Computed values

rSCAN run on Sb₂Se₃, 2D slab finished: calculated minimum direct band gap = 1.077 eV
r2SCAN+rVV10 run on demicheleite-(I) (BiSI), -3% axial strain in the [100] direction finished: average electron effective mass = 0.36 m0
GW (G0W0 from PBE) run on Ga3AlP4 [Amm2], -0.75% biaxial strain in the (001) plane finished: calculated minimum direct band gap = 2.182 eV
MACE-MPA-0 (machine-learned potential) run on Ba3GeSe4 [Pm-3m] finished: min. optical phonon freq. at Γ (imag. as negative) = -163.2 1/cm
r2SCAN run on monoclinic ordered Zr₀.₅Ti₂.₅CN [C2] finished: ρ = 5.224 g/cm^3, average distance from each atom to its closest neighbor = 2.112 Å, unit cell dimension a = 9.175 Å, cell length b = 5.355 Å, c = 5.882 Å, lattice angle β of the conventional cell = 122.7 deg
rSCAN run on rhombohedral BiRuO₃ [R3c] finished: average DOS within approximately ±0.2 eV of the Fermi level = 0.573 states/eV per atom
r2SCAN run on tetragonal Pb₄CCl₄ [I4/mmm] finished: ρ = 7.171 g/cm^3, average distance from each atom to its closest neighbor = 2.826 Å, unit cell dimension a = 5.360 Å, c = 15.84 Å, first-shell ⟨d⟩ at the Pb site = 2.652 Å
MACE-MPA-0 (machine-learned potential) run on tetragonal RbCaInP₂ [P-4m2] finished: elastic modulus C11 = 33.21 GPa, elastic modulus C12 = 18.16 GPa, elastic modulus C13 = 13.79 GPa, elastic modulus C33 = 43.68 GPa, elastic modulus C44 = -64.51 GPa
GLLB-SC run on orthorhombic ordered Sn₀.₅Ge₀.₅N [Ima2], biaxially strained by -0.75% in the (001) plane finished: average electron effective mass = 0.28 m0
PBEsol run on rhombohedral ordered MnS₀.₅Te₀.₅ [R-3m], -1.2% axial strain in the [0001] direction (remark: doubtful) finished: average DOS within approximately ±0.2 eV of the Fermi level = 0.245 states/eV per atom
WC run on tetragonal Fe₆PdNi [P4/mmm] finished: magnetic moment = 2.08 μ_B/atom
optB88-vdW run on orthorhombic RuCuAl₄ [Cmmm] finished: mean atomic volume = 14.4 Å³/atom
PBE run on Ti4CrN5 [R-3m], at 3 GPa finished: average DOS within approximately ±0.2 eV of the Fermi level = 0.427 states/eV per atom, spin polarisation in the vicinity of the Fermi level = -4.00 %, highest spin moment of any atom = 2.233 μ_B
PBEsol run on rhombohedral YAlO₃ [R32] finished: mean atomic volume = 11.3 Å³/atom; vs experimental value: YAlO3 (P63/mmc): volume = 12.34 Å³/atom (diffraction)
r2SCAN run on tetragonal ZrO₂ finished: energy relative to the fluorite phase = -28.67 meV atom⁻¹
r2SCAN run on tetragonal ordered Hg₀.₂Cd₀.₈Te [I-4] finished: enthalpy of formation = -0.49 eV per atom